Calculated properties

SevenNet-0 (machine-learned potential) run on Al3MnSi2Y3 in #189 finished: atomic volume = 19.2 Å^3/atom
PET-MAD-S 1.6 (machine-learned potential) run on silver tetracyanoborate in #215 finished: atomic volume = 18.8 Å^3/atom
SevenNet-0 (machine-learned potential) run on OS2Y2 in #14 finished: atomic volume = 19.6 Å^3/atom; vs experiment: volume 19.20 Å³/atom (293 K, diffraction)
PET-OMAD-S (machine-learned potential) run on Ga2Hf4S in #2 finished: atomic volume = 18.3 Å^3/atom
PET-OMAD-S (machine-learned potential) run on BaAuGa in P213 finished: atomic volume = 27.5 Å^3/atom
r2SCAN+D3(BJ) run on BiSbSe2Te in P21/m finished: atomic volume = 30.0 Å^3/atom
r2SCAN run on Sn2SrTe3 in #26 finished: atomic volume = 34.4 Å^3/atom
r2SCAN+D3(BJ) run on MoS2Te2W in #10 finished: atomic volume = 21.5 Å^3/atom
PBEsol run on AsMo2S2 in #11 finished: atomic volume = 16.6 Å^3/atom
PBEsol run on GeSiZr in #6 finished: atomic volume = 17.0 Å^3/atom
M06-SX run on GaKTe2 in #122 finished: atomic volume = 35.6 Å^3/atom
r2SCAN run on Al2Ga3N2PSb2 in #8 finished: atomic volume = 18.6 Å^3/atom